Calculated properties

[r2SCAN+rVV10] Hg₅TeS₄ (100) in I4̄m2: surface energy = 0.3 J/m2
[r2SCAN+rVV10] V5Ge3 in I4/mcm: volume = 14 Å³/atom; vs observed: V5Ge3 (P63/mcm): volume = 14.23 Å³/atom (diffraction)
[r2SCAN+rVV10] ScAsS in P4/nmm: energy of the cheapest swap of two unlike atoms = 3.84 eV
[r2SCAN+rVV10] Ca₂Sn₂As₃P (301̄) in C2 (remark: perhaps lowered by a distortion): surface energy = 0.6 J/m2
[r2SCAN] ZrOsBe4 in F-43m: shear modulus = 114 GPa, Young's modulus = 284 GPa
[r2SCAN+rVV10] Rh₇VSe₃₆Cl₂₄ in P1: bulk modulus = 17 GPa
[r2SCAN] hexagonal close-packed yttrium: net magnetic moment = 0.7 μB/atom
[r2SCAN] Sr₂Cu₂ZrS₅ in C2/m: static dielectric constant = 26
[r2SCAN] Sc₆Se₂S in P2₁/c: net magnetic moment = 0.0 μB/atom
[r2SCAN] Li₂BaSnS₄ in I4̄2m: shear modulus = 21 GPa, Young's modulus = 53 GPa
[the study of adsorption in HSE06+D4 (starting from r2SCAN's structures)] GaAl₃As₄ (100) in P4̄3m: adsorption energy of S by HSE06+D4 = -0.40 eV
[r2SCAN] PaRu₂Al in Fm3̄m: volume = 17 Å³/atom
[r2SCAN+U] nickel metavanadate in C2/c, neutral vanadium monovacancy: change of the net moment by a vacancy = -1 μB
[r2SCAN] ZrPd₂ in I4/mmm: formation energy = -0.8 eV/atom
[r2SCAN] dolomite-type barium titanium borate (101̄7): surface energy = 0.7 J/m2
[r2SCAN] Li₂Ca₆Tl in Fmmm: volume = 34 Å³/atom